DFT results

CoAl (cobalt aluminide) in P6̄m2, hexagonal, (112̄0)-oriented surface, thickness t = 4.1 Å | LDA | work function Φ 4.09 eV
Ni3Fe in Pmmn, (100) surface, 8.0 Å film | PBEsol | work function Φ 5.16 eV
ordered Sn₀.₅Ge₀.₅(101̄0) in P6₃/mmc, hexagonal, thickness t = 7.1 Å | r2SCAN | work function Φ 4.48 eV
TlAuP2 in R3m, (11-20) surface, 6.1 Å film | PBEsol | work function Φ 4.73 eV
B20 nickel monosilicide(001) in P2₁3, cubic, thickness t = 4.5 Å | r2SCAN | work function Φ 4.73 eV [experimental value: NiSi (Pnma): work function 4.82 eV]
Mo₄Ta(110) in I4/m, tetragonal, thickness t = 14.9 Å | AM05 | work function Φ 3.78 eV
Ta2NbN3 in P-62m, (10-10) surface, 13.5 Å film | PBE | work function Φ 4.71 eV
PtNi4 in C2/m, (100) surface, 7.2 Å film | PBEsol | work function Φ 4.94 eV
hexagonal tungsten disilicide(0001) in P6₄22, hexagonal, thickness t = 4.4 Å | PBE | work function Φ 4.44 eV [experimental value: WSi2 (I4/mmm): work function 4.62 eV]
FeNiB2 in P21/m, (010) surface, 6.0 Å film | PBEsol | work function Φ 5.34 eV
NiPdSi₂, (010)-oriented film, thickness ≈ 12 Å, indices referred to the ordered cell | optB88-vdW | work function Φ 4.35 eV
Al₃FeNi₃Zn(110) in P4mm, tetragonal, thickness t = 8.3 Å | PBE | work function Φ 4.72 eV
Co in Fm-3m, (110) surface, 9.8 Å film | PBE (remark: doubtful) | work function Φ 4.46 eV [experimental value: Co (fcc, Fm-3m): work function 5 eV]
Co3Mn in Pm-3m, (111) surface, 3.9 Å film | PBE (remark: doubtful) | work function Φ 4.84 eV
PtS₂ (platinum disulfide), Al substituting for Pt (AlPt) in a sheet, 14.3% Al doping | PBE | work function Φ 6.42 eV
antifluorite diberyllium boride(111) in Fm3̄m, cubic, thickness t = 7.9 Å | PBE | work function Φ 4.09 eV
dhcp lanthanum(0001), thickness t = 15.2 Å | AM05 | work function Φ 2.29 eV [experimental value: La (P63/mmc): work function 3.5 eV (photoelectric measurement)]
ordered Mo₀.₇₅W₀.₂₅Si₂(010) in Immm, orthorhombic, thickness t = 3.9 Å | rSCAN | work function Φ 4.58 eV
ThSb₂ (thorium diantimonide), (100)-oriented film, roughly 9 Å in thickness, outermost Sb sites occupied by Bi | LDA | work function Φ 4.94 eV
ThCr2Si2-type Co₂ScSi₂(100), thickness t = 5.6 Å | LDA | work function Φ 4.70 eV
CN₂Nb₂Ta(110) in I4mm, tetragonal, thickness t = 8.8 Å | LDA | work function Φ 3.79 eV
MoRu(112̄0) in P6̄m2, hexagonal, thickness t = 4.1 Å | r2SCAN+SOC | work function Φ 4.00 eV
CoFeSi₄(112̄0) in R3̄m, rhombohedral, thickness t = 3.8 Å | PBEsol (remark: doubtful) | work function Φ 4.84 eV
HfSe₄Ta in C2/m, monoclinic, freestanding sheet, 1 layer thick | PBE | work function Φ 4.79 eV
GeSe₂ (germanium diselenide), freestanding sheet | PBE (remark: doubtful) | work function Φ 5.65 eV
rock-salt lutetium monoselenide(110), thickness t = 8.0 Å | PBE+D3 | work function Φ 3.23 eV
dhcp aluminum(0001), thickness t = 7.1 Å | PBE | work function Φ 3.85 eV [experimental value: Al (Fm-3m): work function 4.28 eV (clean metal electrode)]
HfTi4N5 in Immm, (001) surface, 15.1 Å film | PBE | work function Φ 3.02 eV
FeI₂ (iron(II) iodide), freestanding sheet, +0.5% in-plane biaxial strain | PBEsol (remark: not the ground state) | work function Φ 4.97 eV
BaClPSn in R3m, rhombohedral, freestanding sheet, N = 4 layers | LDA (remark: doubtful) | work function Φ 3.76 eV
Cu₅Ni(100) in C2/m, monoclinic, thickness t = 4.1 Å | r2SCAN (remark: doubtful) | work function Φ 4.84 eV
Co₃Fe₂(001) in I4/mmm, tetragonal, thickness t = 14.2 Å | PBE | work function Φ 4.08 eV